DFT results

compound	space group	method	atomic volume [Å³/atom]	measured
C8H17NSSi	P-1	r²SCAN+rVV10	9.6	-
Cr4Zr4Si7	I4/mmm	r2SCAN meta-GGA	15.3	-
Hf2Mn12P7	P-6	r2SCAN meta-GGA	12.8	-
Ga3Ho	P6_3/mmc	r2SCAN meta-GGA	18.7	Ga3Ho (Pm-3m): volume = 18.87 Å³/atom (diffraction)
Pu3NpRb3Te8	R-3m	r²SCAN+rVV10	40.6	-
CaMn3O13P3	P2_1/m	r²SCAN+U	11.6	-
Pt3Lu5	P6_3/mcm	r2SCAN meta-GGA	22.1	-
FeMnSc	Imma	r2SCAN meta-GGA	15.5	-
Sr4CaCr2O6S2	P-4m2	r2SCAN meta-GGA	16.7	-
V5CuO12	C2	r²SCAN+U	13.2	-
Sc3SeI4Cl3	P3m1	r²SCAN+rVV10	32.0	-
GdCeCl3	C2/m	r²SCAN+U	28.8	-
Pt4Pd2Sb	P1	r2SCAN meta-GGA	15.9	-
Tl3SeI	P63/mmc	r²SCAN+rVV10	36.1	-
FeAgTl2F6	R-3	r²SCAN+U	16.1	-
Y3Ni3Si	C2/m	r2SCAN meta-GGA	19.1	-
Pd3MgY2Ge4	P-4m2	r2SCAN meta-GGA	18.7	-
InPt2Ba5	I4/mcm	r2SCAN meta-GGA	37.6	-
TaFeCoSn	F-43m	r2SCAN meta-GGA	14.4	-
CaLa2NpN4	Fmm2	r2SCAN meta-GGA	17.1	-
C14H22Cu3O16S2	P-1	r²SCAN+rVV10	9.8	-
PtPS	Pbcn	r²SCAN+rVV10	18.6	-
CaAs4	P4_12_12	r²SCAN+rVV10	26.8	-
Al5Co4Nb	P4/mmm	r2SCAN meta-GGA	12.4	-
KLiCeI5	C2/c	r²SCAN+U	45.5	-
PuCaCsF6	Imma	r²SCAN+U	23.5	-
RbNaAgBi	P21/m	r²SCAN+rVV10	32.2	-
Al9Au4La11	Cmmm	r2SCAN meta-GGA	26.6	-
MnTaZr	Imma	r2SCAN meta-GGA	18.1	-
Ni4Ce3Si4	Immm	r2SCAN meta-GGA	17.2	-
Ru7Ti4Ge6	Im-3m	r2SCAN meta-GGA	14.8	-
Cu3Pd3Mn	P6_3/m	r2SCAN meta-GGA	13.5	-